Calculated properties

- GdSeO3Cl (Pnma), P substituting for O (2-fold site), 1 in 12: HSE06 substitution energy E_sub 4.92 eV
- Li2PtO3 (C2/m): HISS calculated minimum direct band gap 4.803 eV; vs expt.: band gap 2.3 eV (UV-visible reflectance)
- AlP3 (R-3m), (11-20) surface, 10.6 Å film: HSE12 electron affinity χ 4.93 eV
- Ag₂Pd₇Ca₃ (C2/m, monoclinic), neutral Pd antisite on the Ca site (16-fold site), 36 atoms per supercell: HSE06 electronic density of states near the Fermi level (within about 0.4 eV) 0.346 states/eV per atom
- CaBaGe (Pnma, orthorhombic): r2SCAN formation enthalpy -0.72 eV per atom
- ZrY₂Mg₆ (112̄0) surface (P6/mmm, hexagonal), 8.9 Å thick film: HSE06 calculated bandgap 0.00 eV
- Zn₈SeTe₇ (Cm, monoclinic), neutral vacancy on the Te sublattice (site 2 of 5), vs. pure elements, 32 atoms/cell: PBEsol defect formation energy 3.02 eV
- AlY₃C₃ (Pmma, orthorhombic), Cd-on-Al substitution, substitution level 1/4: HSE06 electronic density of states near the Fermi level (within about 0.4 eV) 0.245 states/eV per atom
- KCsNH₅ (Cm, monoclinic): PET-MAD-S 1.6 (machine-learned potential) GH 5.41 GPa, E_VRH 13.77 GPa, highest phonon frequency at q = 0 for the cell used in the calculation 3270 cm⁻¹, νH 0.271, polycrystalline longitudinal sound velocity 2.793 km s⁻¹, speed of sound (shear waves, polycrystal) 1.565 km s⁻¹
- GaIn₅As₃Sb₃ (Pmm2, orthorhombic), Sn-on-In substitution (site 5 of 5), substitution level 1/10: r2SCAN a 4.458 Å, unit-cell parameter b 4.449 Å, lattice constant c 18.82 Å, ⟨d⟩ from the doped site to its 4 NNs 2.763 Å, relative change in volume per atom 1.114 %
- La₃Te₂S (P3̄m1, trigonal), neutral La self-interstitial, 24 atoms per supercell: r2SCAN electronic density of states near the Fermi level (within about 0.4 eV) 0.567 states/eV per atom
- Co₂Np (Fd3̄m, cubic): PBEsol+SOC (remark: doubtful) electronic density of states near the Fermi level (within about 0.4 eV) 2.320 states/eV per atom, maximum site-projected spin moment 0.044 μB; vs expt.: ordered moment 0.5 μB (Laves phase, polycrystal, for Np, 5 K, field-induced ferromagnetic state above 25 kOe, neutron diffraction)
- Sn₄TiS₈Se₂ (C2/m, monoclinic), 2D form, 1 layer thick: TM (remark: doubtful: it includes the strain energy of another functional's geometry) formation enthalpy -0.64 eV per atom
- BiSn₂In₉ (P4/mmm, tetragonal), neutral Bi antisite on the Sn site, 24 atoms per supercell: r2SCAN+D3(BJ)-ATM (remark: doubtful: the cells may differ in a second way, such as a distortion that only some of them made, so their differences needn't come from the stated change) electronic density of states near the Fermi level (within about 0.4 eV) 0.468 states/eV per atom
- Nb₂Ti₅HfN₈ (I4/mmm, tetragonal), neutral vacancy on the Nb sublattice, vs. pure elements, 32 atoms/cell: r2SCAN+SOC (remark: doubtful) defect formation energy 1.51 eV
- Mg2TaPd9 (P4/mmm): r2SCAN-L electronic density of states near the Fermi level (within about 0.4 eV) 0.691 states/eV per atom